Computed values

Compound; Space group; Method; Remark; Computed bandgap energy [eV]; measured
Bi3LuSr3; P2_13, #198; r2SCAN+rVV10; -; 0.9; -
Fe4Ge; R-3m, #166; DFT (r2SCAN); -; 0.0; -
HgAlSbTe; Pmm2; hybrid DFT (HSE06); -; 0.5; -
LiSTl; R-3m, #166; hybrid DFT (HSE06); -; 1.3; -
CsF7GaMn; C2, #5; r2SCAN+U; -; 1.9; -
FO4Tm3; C2/m, #12; hybrid DFT (HSE06); 4f levels left out; 6.0; -
LuN; Fm-3m, #225; hybrid DFT (HSE06); -; 0.9; band gap = 1.55 eV (rock-salt)
Ag2GaInTe4; I-4, #82; hybrid DFT (HSE06); -; 1.1; AgGa0.5In0.5Te2 (alloy, I-42d): band gap = 1.12 eV (film, 295 K, optical absorption edge)
CsSm5Te8; C2/m, #12; hybrid DFT (HSE06); 4f levels left out; 1.5; -
B2CsO6Ta; Pmn2_1, #31; hybrid DFT (HSE06); -; 5.0; -
CdZnSb2; Pca21; hybrid DFT (HSE06); -; 0.6; -
Ca4O20Si4Ti3Zr; P-1, #2; PBE0; -; 5.7; -
CaO2; Immm; hybrid DFT (HSE06); -; 4.1; -
Al4Sr; I4/mmm, #139; DFT (r2SCAN); -; 0.0; -
As2Ga2Ge2Mg; R-3m, #166; r2SCAN+rVV10; -; 0.0; -
In3KSe4; I422, #97; hybrid DFT (HSE06); -; 2.1; -
As2Ca3Li2Mg3NaSbTe3; P4/nmm, #129; TASK; -; 2.1; -
Ge2N4Sn; R-3m, #166; DFT (r2SCAN); -; 1.9; -
CuGe2Ni3; P6/mmm, #191; DFT (PBEsol); -; 0.0; -
Cs2PtSn12; Fm-3; hybrid DFT (HSE06); -; 1.2; -
La2ScAlO6; P21/c; hybrid DFT (HSE06); -; 6.0; -
GdTaRu2; Fm-3m; hybrid DFT (HSE06); -; 0.0; -
HfO4Sn; Pmmm, #47; an optimally tuned hybrid with spin-orbit coupling; -; 4.5; -
CuAu-ordered AlGaN2; -; hybrid DFT (HSE06); -; 4.2; -